Simulation summary

* Na2KPO3S (space group Cm, no. 8), neutral antisite S on the P sublattice, supercell of 32 atoms: DD-r2SCANH calculated widest gap near the Fermi level 4.227 eV, calculated gap between filled and empty levels 4.227 eV, net spin moment of the cell 1 μB, largest spin moment on one atom 0.478 μB
* ZnN6 (space group P1, no. 1): TASK calculated widest gap near the Fermi level 4.514 eV, calculated gap between filled and empty levels 4.514 eV
* MnYGeO5 (space group P-1, no. 2), Al replacing Ge, 1 out of 4: hybrid DFT (HSE06) calculated widest gap near the Fermi level 2.502 eV, calculated gap between filled and empty levels 2.502 eV, net spin moment of the cell 1 μB, largest spin moment on one atom 3.429 μB
* GaScO3 (space group P63/mmc, no. 194): TPSS calculated widest gap near the Fermi level 2.286 eV, calculated gap between filled and empty levels 2.286 eV
* SO3 (space group P21/c), Si substituting for S, 1 in 8: DD-PBE0 (remark: doubtful) calculated widest gap near the Fermi level 6.249 eV
* wurtzite zinc telluride (space group P63mc, no. 186), Pd replacing Zn, 1 out of 18: r2SCAN+rVV10 calculated widest gap near the Fermi level 1.460 eV, calculated gap between filled and empty levels 0.000 eV [experiment: ZnTe (P63mc): band gap = 2.3 eV (nanostructure, micro-photoluminescence of single nanowires at room temperature)]
* cordierite (Al4Mg2Si5O18), neutral antisite Mg on the Al sublattice (site 1 of 2), supercell of 58 atoms: hybrid DFT (HSE06) (remark: doubtful: the run may have ended in a false, metastable or unconverged electronic or spin state) calculated widest gap near the Fermi level 6.545 eV, calculated gap between filled and empty levels 0.000 eV
* Li2O (space group Pnma), Pd substituting for Li (3-fold site), 6.25% Pd: DFT (r2SCAN) (remark: doubtful) calculated widest gap near the Fermi level 1.408 eV [experiment: undoped Li2O (Fm-3m): band gap = 8.0 eV]